DFT results

Within AM05+SOC, zinc-blende GaN (F-43m) (remark: without LO-TO splitting) is found to have a highest optical phonon frequency at Γ of 532 cm⁻¹. In the lab, it shows a highest zone-centre phonon of 552 cm⁻¹. Within DFT (PBEsol), a sheet of BSb (remark: without LO-TO splitting) is found to have a highest optical phonon frequency at Γ of 718 cm⁻¹. Within PET-OMat-S (machine-learned potential), mercury zinc telluride (HgZnTe2) (P-4m2) (ε_biax = -3% in the (110) plane) (remark: without LO-TO splitting) is found to have a highest optical phonon frequency at Γ of 167 cm⁻¹. zinc-blende InP (F-43m) (ε_biax = +1.5% in the (001) plane) was studied in DFT (PBEsol) (remark: without LO-TO splitting), where its highest optical phonon frequency at Γ equals 295 cm⁻¹. When unstrained InP (zinc blende (B3), F-43m) is measured, the highest zone-centre phonon is 306.9 cm⁻¹ (confocal micro-Raman).